Calculated properties

Ga5Sn in Cmmm by r2SCAN => volume 19.7 Å3/atom
La₂C₂F in C2/c by r2SCAN => volume 19.2 Å3/atom
CrFeNi3 in C2/m by r2SCAN => volume 11.3 Å3/atom
K₃EuSi₃O₁₀H₂ in Pnma by r2SCAN => volume 14.0 Å3/atom [measured: volume = 14.10 Å³/atom (293 K, diffraction)]
Mg3In11 in Immm by r2SCAN => volume 25.8 Å3/atom
Ga₃PdMg in P2₁/c by r2SCAN => volume 17.2 Å3/atom
Bi₂Si₂O₇ in C2/m by r2SCAN => volume 13.9 Å3/atom
CuAgPSe₄ in I-4 by r2SCAN+rVV10 => volume 24.3 Å3/atom
PuCe₂Br₈ in C2/m by r2SCAN+rVV10 => volume 32.3 Å3/atom
LaScGa in Cmcm by r2SCAN => volume 27.2 Å3/atom
AuPt₅Pd₁₂ in C2/m by r2SCAN => volume 15.2 Å3/atom
TaRhCrO₆ in P4₂nm by r2SCAN+U => volume 10.7 Å3/atom
InAu₃Cu₄ in Pmma by r2SCAN => volume 14.9 Å3/atom
InRh₄Ba₂Sb₃ in P-4m2 by r2SCAN => volume 23.1 Å3/atom
Pt₅Pd₅Nb₂ in C2/m by r2SCAN => volume 15.3 Å3/atom
WPt9Al2 in P4/mmm by r2SCAN => volume 15.0 Å3/atom
Ni3RhSe6 in R3 by r2SCAN => volume 17.9 Å3/atom
Fe₄Mn in Fmmm by r2SCAN => volume 12.1 Å3/atom
FeCoGa in P-3m1 by r2SCAN => volume 12.0 Å3/atom
Ga₄RhNi₃Y₂ in P-4m2 by r2SCAN => volume 16.3 Å3/atom
C13H12N4O2 in P21/m by r2SCAN+rVV10 => volume 9.4 Å3/atom
CrCl₃·6H₂O in R-3c by r2SCAN+U+rVV10 => volume 10.7 Å3/atom [measured: volume = 11.10 Å³/atom (diffraction)]
CaMgPd2Al2 in P-3m1 by r2SCAN => volume 19.4 Å3/atom
Mn₂HgRb₃Br₉ in P-3m1 by r2SCAN+U+rVV10 => volume 31.4 Å3/atom